Calculated properties

- Ti2ZrZn3 (P4/mmm): DFT (PBEsol) V/N 16 Å³ per atom
- LiScSn₂O₆ (R3), +1.2% uniaxial deformation along [0001]: hybrid DFT (HSE06) V/N 11 Å³ per atom
- BaSi (Pnma): DFT (PBEsol) V/N 30 Å³ per atom [experimental value: BaSi (Cmcm): volume = 30.97 Å³/atom (diffraction)]
- ZnAs (Pbca), under 12 GPa pressure: DFT (PBEsol) V/N 17 Å³ per atom [experimental value: ZnAs (Pbca) at ambient pressure: volume = 19.49 Å³/atom (300 K, diffraction)]
- KIn₃F₄ (Pm): MS0 V/N 20 Å³ per atom
- PbMgS₂ (R-3m): DFT (r2SCAN) V/N 22 Å³ per atom
- CoNi3Cu2Sn2 (Fmmm), at 6 GPa: r2SCAN+SOC V/N 12 Å³ per atom
- PtAl₆Si₂ (P-62m): DFT (r2SCAN) V/N 16 Å³ per atom
- Hf₂TiSe₆ (R-3): rVV10 V/N 25 Å³ per atom
- SrCu (R-3m): vdW-DF3-opt2 V/N 30 Å³ per atom
- Ti₅Ta (P-62m): DFT (LDA) V/N 16 Å³ per atom
- InGa3N3Sb (P3m1): DFT (PBEsol) V/N 16 Å³ per atom
- Si₃C (P3m1), under 20 GPa pressure: GAM V/N 11 Å³ per atom
- ordered Cu₃Al₀.₅Ga₀.₅ (P-6m2): DFT (r2SCAN) V/N 12 Å³ per atom
- HfNb₂RuN₄ (P3m1): DFT (PBEsol) V/N 11 Å³ per atom
- BeAg₂PbTe₃Se (P1): PET-OMAD-S (machine-learned potential) V/N 29 Å³ per atom
- ordered Ga₀.₇₅Al₀.₂₅P₀.₂₅As₀.₇₅ (P3m1), +1% biaxial strain parallel to (0001): hybrid DFT (HSE06) V/N 23 Å³ per atom
- W₂CrFe (Fm-3m): hybrid DFT (HSE06) V/N 14 Å³ per atom
- LaHF2 (R3m): r2SCAN+D3(BJ) V/N 13 Å³ per atom
- PdSn2 (Fm-3m), +1.5% uniaxial strain along [001]: hybrid DFT (HSE06) (remark: doubtful: the k-mesh, or the interpolation on it, may be too coarse) V/N 23 Å³ per atom [experimental value: unstrained PdSn2 (I41/acd): volume = 21.37 Å³/atom (diffraction)]
- Cs2TeI4 (I4/mmm): HISS V/N 54 Å³ per atom
- ZnIn₂ (Cmmm): r2SCAN+D3(BJ) V/N 22 Å³ per atom
- InCu (P6₃/mmc): hybrid DFT (HSE06) V/N 19 Å³ per atom
- SrLaKSSe₂ (Cmcm): DFT (r2SCAN) V/N 61 Å³ per atom